Simulation summary

We ran QSGW on KZnSb (space group P-6m2, No. 187) and found that its calculated bandgap is 1.61 eV. When Cs2VI3F (space group Immm) (+3% uniaxial strain along [010]) is calculated with PET-OMat-S (machine-learned potential), the strain energy is 3.168 meV atom⁻¹ and the uniaxial stress (tension positive) is 0.851 GPa. When CoB (space group Pnma, No. 62) is calculated with DFT (LDA), the cell volume per atom is 7.3 Å^3/atom. In experiments on it, the volume is 7.86 Å³/atom (diffraction). When LiAgSe (space group P63/mmc, No. 194) is calculated with DFT-PBEsol (remark: without LO-TO splitting), the ω_max(Γ) is 314 cm-1. We ran DD-RSH-CAM on ZnPSe2S (space group P-1, No. 2) and found that its calculated min. direct gap is 3.141 eV. When CaPd2P2 (space group P4/mmm, No. 123) is calculated with DFT-PBEsol (remark: without LO-TO splitting), the ω_max(Γ) is 410 cm-1. When LaYCu2S4 (space group P-3m1) is calculated with DFT-HSE06, the calculated min. direct gap is 3.442 eV. When TaNbW6 (space group P4/mmm, No. 123) is calculated with DFT-HSE06, the elastic constant C33 is 507.0 GPa, the elastic constant C44 is 110.8 GPa, the VRH Poisson's ratio is 0.310, the polycrystalline longitudinal elastic wave velocity vl is 5.153 km s⁻¹, the transverse acoustic velocity vT in polycrystalline form is 2.702 km s⁻¹ and the ΘD (elastic) is 355.5 K. We ran PET-OMat-S (machine-learned potential) on Cd4SnS4Te (space group R3m, No. 160) and found that its cell volume per atom is 23.1 Å^3/atom. We ran DFT-PBEsol on LaScPt2Zn (space group I-4m2, No. 119) ((001) in-plane biaxial strain of -1.5%) and found that its cell volume per atom is 20.0 Å^3/atom. We ran DFT-r2SCAN on W2NbIr (space group P42/mmc, No. 131) and found that its E_f is -0.17 eV atom⁻¹. We ran PBEsol+DMFT on Ni2Te (space group Cmcm, No. 63) and found that its highest long-lived on-site d-electron moment in the paramagnetic (PM) phase is 0.160 Bohr magnetons, its max. d-shell μ_inst is 1.009 Bohr magnetons and its quasiparticle mass enhancement 1/Z is 1.565. We ran DFT-HSE06 on Zr2GaN (space group R-3m, No. 166) and found that its lowest zone-center optical phonon frequency (negative if imaginary) is 122.3 cm-1. We ran DFT-HSE06 on Ga8PAs5Sb2 (space group R3m, No. 160) (lattice fixed to that of Al8PAs5Sb2) and found that its calculated min. direct gap is 0.298 eV. When HfSn2GeO8 (space group Pmmm, No. 47) is calculated with PET-MAD-S 1.6 (machine-learned potential) (remark: without LO-TO splitting), the ω_max(Γ) is 843 cm-1. We ran DFT-r2SCAN on TiCu7 (space group Fm-3m, No. 225) (lattice fixed to that of TiIr7) and found that its density of states N(E) averaged over approximately EF ± 0.2 eV is 0.781 states/eV per atom and its degree of spin polarisation around EF is 46.87 %. When Mg4IrRhSn2 (space group P-6m2, No. 187) is calculated with DFT-r2SCAN, the E_f is -0.46 eV atom⁻¹. When Sc2ZnAl3 (space group R-3m) is calculated with MACE-MPA-0 (machine-learned potential) (remark: without LO-TO splitting), the ω_max(Γ) is 397 cm-1. We ran r²SCAN+D3(BJ) on Be6S5O (space group P31m, No. 157) and found that its static dielectric constant ε0 is 7.6. We ran DFT-r2SCAN on KGaPH (space group P3m1, No. 156) (remark: without LO-TO splitting) and found that its ω_max(Γ) is 1619 cm-1. When Na2Pb2S3 (space group C2/m) is calculated with DFT-HSE06, the E_f is -0.82 eV atom⁻¹. We ran DFT-HSE06 on LiCa2AgBr6 (space group R3, No. 146) (remark: without LO-TO splitting) and found that its ω_max(Γ) is 220 cm-1. When In2Ga2S3Se (space group Cm, No. 8) ((100) in-plane biaxial strain of +2%) is calculated with HSE06+D3(BJ), the cell volume per atom is 24.4 Å^3/atom. When Mo6GeSi2 (space group P-62m) is calculated with PET-OMat-S (machine-learned potential), the lowest zone-center optical phonon frequency (negative if imaginary) is 63.43 cm-1.